Calculated properties

Calculations on MgBe2ZnS4 (P-42m) (+2% biaxial strain in the (001) plane, other dimensions held) with evGW0@r²SCAN yield a calculated minimum vertical band gap of 5.002 eV.

With r²SCAN+rVV10, we obtain for ordered Mg0.25Cd0.75S0.25Se0.75 (R3m, rhombohedral) (+2% biaxial strain parallel to (0001), zero out-of-plane strain) a calculated minimum vertical band gap of 1.267 eV.

With DFT-LDA, we obtain for GeO2 (Pna21, orthorhombic) (uniaxial strain ∥ [100]: +1%) a calculated minimum vertical band gap of 3.744 eV. Measurements on unstrained GeO2 (rutile, P42/mnm) find a band gap of 4.68 eV.

With HLE17, we obtain for Pb3SnSTe3 (R3m, rhombohedral) a calculated minimum vertical band gap of 1.142 eV.

Calculations on InAlPAs (R3m) (at 2 GPa) with TPSSh yield a calculated minimum vertical band gap of 2.125 eV.

Calculations on ordered Sc0.25In0.25Al0.5N (Cm, monoclinic) with HSE06 hybrid DFT yield a calculated minimum vertical band gap of 3.427 eV.

With vdW-DF3-opt2, we obtain for RbKAlF5 (Pmmm, orthorhombic) a calculated minimum vertical band gap of 6.062 eV.

With PBEsol+D3, we obtain for Li4OBr2 (I4/mmm, tetragonal) a calculated minimum vertical band gap of 4.854 eV.

Calculations on GaAl2N3 (P-3m1, trigonal) (under 8 GPa) with DFT-LDA yield a calculated minimum vertical band gap of 4.342 eV. Experiment gives GaAl2N3 (alloy, P63mc) a band gap of 4.87 eV (film, optical transmittance and reflectance).

With TASK, we obtain for ordered SnS0.25Se0.5Te0.25 (C2/m, monoclinic) a calculated minimum vertical band gap of 0.183 eV.

Calculations on AgIn3P2Te2 (P-4m2, tetragonal) with HSE06 hybrid DFT yield a calculated minimum vertical band gap of 0.754 eV.

Calculations on Sr2Sc2O5 (C2/m, monoclinic) (in the unit cell of Ba2Sc2O5) with DFT (PBEsol) yield a calculated minimum vertical band gap of 3.337 eV.

Calculations on BeZnSeTe (P3m1) (at 1.5 GPa) with DFT (PBEsol) yield a calculated minimum vertical band gap of 1.379 eV.

Calculations on Ga4BSb5 (Imm2, orthorhombic) with HISS+SOC yield a calculated minimum vertical band gap of 0.775 eV.

Calculations on ScSeF (C2/m, monoclinic) (+0.75% biaxial strain parallel to (001)) with r²SCAN+D3(BJ) yield a calculated minimum vertical band gap of 2.031 eV.

With SCAN0, we obtain for fluorite-type BaF2 (initial structure: C2/m) a calculated minimum vertical band gap of 9.880 eV. Experimentally, it has a smallest direct gap of 11.0 eV (far-UV reflectance).

With DD-PBE0, we obtain for AlNbO4 (F-43m, cubic) a calculated minimum vertical band gap of 9.169 eV.

With DFT-LDA, we obtain for ordered Sr0.75Ca0.25S (Pm-3m, cubic) a calculated minimum vertical band gap of 2.256 eV.

With HSE06+D3(BJ), we obtain for CsTaOBrF3 (P1) a calculated minimum vertical band gap of 4.420 eV, a modulus of rigidity (Hill average) of 7.67 GPa, a polycrystalline Young's modulus (Hill) of 20.02 GPa, a Poisson's ratio (Voigt–Reuss–Hill average) of 0.305, a polycrystalline longitudinal sound velocity of 2.343 km/s and a polycrystalline transverse sound velocity of 1.241 km/s.

Calculations on MgZn4O5 (I4/m) with HSE06 hybrid DFT yield a calculated minimum vertical band gap of 4.276 eV and a hole effective mass (harmonic mean over directions) of 0.894 m_e. Experiment gives Zn0.8Mg0.2O (alloy, Fm-3m) a smallest direct gap of 4.73 eV (film, abstract says band gap).

Calculations on KCaI2Br (P1, triclinic) with DFT (PBEsol) yield a calculated minimum vertical band gap of 4.149 eV.

With MGGAC, we obtain for LaRhF6 (R-3, rhombohedral) a calculated minimum vertical band gap of 3.315 eV.

Calculations on ordered HgIn0.5Al0.5Br2 (Cm, monoclinic) with HSE06 hybrid DFT yield a calculated minimum vertical band gap of 1.703 eV.

With PBE0, we obtain for ordered Cs0.5Rb0.5LiS (P4mm, tetragonal) a calculated minimum vertical band gap of 4.458 eV.

Calculations on ordered Hg0.125Zn0.875S0.75Te0.25 (P3m1, trigonal) (+3% biaxial strain parallel to (0001), zero out-of-plane strain) with HSE06 hybrid DFT yield a calculated minimum vertical band gap of 0.945 eV.

With r²SCAN+D3(BJ)-ATM, we obtain for Sc4La3BiO12 (P1, triclinic) (+1% biaxial strain parallel to (001)) a calculated minimum vertical band gap of 3.911 eV.

With DD-r²SCANH, we obtain for Li4Sr3SnPbN6 (Cm, monoclinic) a calculated minimum vertical band gap of 2.459 eV.

Calculations on LiBa4CuC2O10 (I-42m) (+1.5% uniaxial strain along [100]) with r2SCAN meta-GGA yield a calculated minimum vertical band gap of 1.933 eV.

Calculations on CdTe (R3m, rhombohedral) with HSE06 hybrid DFT yield a calculated minimum vertical band gap of 1.551 eV. Experiment gives CdTe (cubic, F-43m) a band gap of 1.44 eV (direct).

Calculations on Mg2ZnAs2 (P3m1) with DFT-LDA yield a calculated minimum vertical band gap of 0.509 eV.

Calculations on AlBN2 (Pm) (+1.5% biaxial strain in the (100) plane, other dimensions held) with HSEsol yield a calculated minimum vertical band gap of 4.456 eV.

With HISS, we obtain for Cu2SnS3 (Cc) (-0.5% uniaxial strain along [001]) a calculated minimum vertical band gap of 1.413 eV, an E_strained − E_unstrained of 0.140 meV atom⁻¹ and an applied uniaxial stress (σ > 0 for tension) of -0.450 GPa.